La4AgFeO8 [Cmmm] by PBE+U -> lattice parameter along the a axis 5.715 Å, cell parameter along the b axis 12.56 Å, c-axis length 5.915 Å
FeNiB2 [Amm2] by GGA-PBEsol -> lattice parameter along the a axis 2.990 Å, cell parameter along the b axis 2.855 Å, c-axis length 7.272 Å, mass per unit volume 7.283 g/cm^3, mean nearest-neighbour distance 1.951 Å, min. Fe–1NN distance 2.090 Å
Si11GeN16 [#1], under uniaxial strain of -2% in the [001] direction by r2SCAN meta-GGA -> lattice parameter along the a axis 5.670 Å, cell parameter along the b axis 7.774 Å, c-axis length 7.627 Å, mass per unit volume 3.429 g/cm^3, mean nearest-neighbour distance 1.725 Å, min. N–1NN distance 1.707 Å
CdGe2I6 [P-3m1], +1% biaxial strain in the (0001) plane by rev-vdW-DF2 -> lattice parameter along the a axis 4.287 Å, c-axis length 20.57 Å, mass per unit volume 5.171 g/cm^3, mean nearest-neighbour distance 3.025 Å, min. Ge–1NN distance 3.028 Å, largest Ge–ligand distance in the first coordination shell 3.030 Å
Na5LiS6 [Amm2] by GGA-PBEsol -> lattice parameter along the a axis 5.196 Å, cell parameter along the b axis 12.95 Å, c-axis length 7.504 Å, mass per unit volume 2.067 g/cm^3, mean nearest-neighbour distance 2.481 Å, min. S–1NN distance 2.125 Å
Nb3WO8 [#10], pressure: 10 GPa by GGA-PBE -> lattice parameter along the a axis 4.923 Å, cell parameter along the b axis 2.807 Å, c-axis length 9.875 Å, mass per unit volume 7.187 g/cm^3, mean nearest-neighbour distance 1.982 Å, min. O–1NN distance 1.954 Å
Pr2MgSnO6 [#123] by GGA-PBEsol -> lattice parameter along the a axis 3.945 Å, c-axis length 7.951 Å, mass per unit volume 6.991 g/cm^3, mean nearest-neighbour distance 2.097 Å, min. Pr–1NN distance 2.604 Å, largest Pr–ligand distance in the first coordination shell 3.011 Å
zirconium titanate (ZrTiO4) [#115], pressure: 3 GPa by GGA-PBEsol -> lattice parameter along the a axis 3.469 Å, c-axis length 5.103 Å, mass per unit volume 5.491 g/cm^3, mean nearest-neighbour distance 1.984 Å, min. Zr–1NN distance 2.013 Å, largest Zr–ligand distance in the first coordination shell 2.013 Å [observed: ZrTiO4 (orthorhombic, Pbcn) at ambient pressure: density = 5.15 g/cm³ (theoretical density from unit cell)]
tetragonal CsPb2Cl5 [I4/mcm], at 2 GPa by GGA-PBEsol -> lattice parameter along the a axis 7.900 Å, c-axis length 13.77 Å, mass per unit volume 5.598 g/cm^3, mean nearest-neighbour distance 2.879 Å, min. Pb–1NN distance 2.776 Å, largest Pb–ligand distance in the first coordination shell 3.069 Å [observed: CsPb2Cl5 (tetragonal layered, I4/mcm) at ambient pressure: a = 8.119, c = 14.749 Å (single crystal, 300 K, single-crystal X-ray diffraction)]
Ni2Cu3Al3 [#99], pressure: 10 GPa by GGA-PBEsol -> lattice parameter along the a axis 2.991 Å, c-axis length 10.31 Å, mass per unit volume 6.999 g/cm^3, mean nearest-neighbour distance 2.420 Å, min. Al–1NN distance 2.364 Å, largest Al–ligand distance in the first coordination shell 2.991 Å
zirconia (ZrO2) [#137] by GGA-PBEsol -> lattice parameter along the a axis 3.576 Å, c-axis length 5.165 Å, mass per unit volume 6.195 g/cm^3, mean nearest-neighbour distance 2.068 Å, shortest interatomic distance involving Zr 2.068 Å [observed: a = 5.11 Å (tetragonal, face-centred fluorite-type cell), density = 6.1 g/cm³ (tetragonal, high-temperature form)]
PrCr4In8 [#139] by GGA-PBE -> lattice parameter along the a axis 10.02 Å, c-axis length 5.619 Å